In experiments on bulk Li2O (Fm-3m), the optical gap is 6.6 eV (optical absorption). rev-vdW-DF2 predicts that a (001)-oriented Li2O surface (P42/mnm) (13.8-Å-thick slab) has a calculated band-gap energy of 3.05 eV.

MS0 predicts that Ga6Al2PNAs6 (Amm2) has a calculated band-gap energy of 0.00 eV.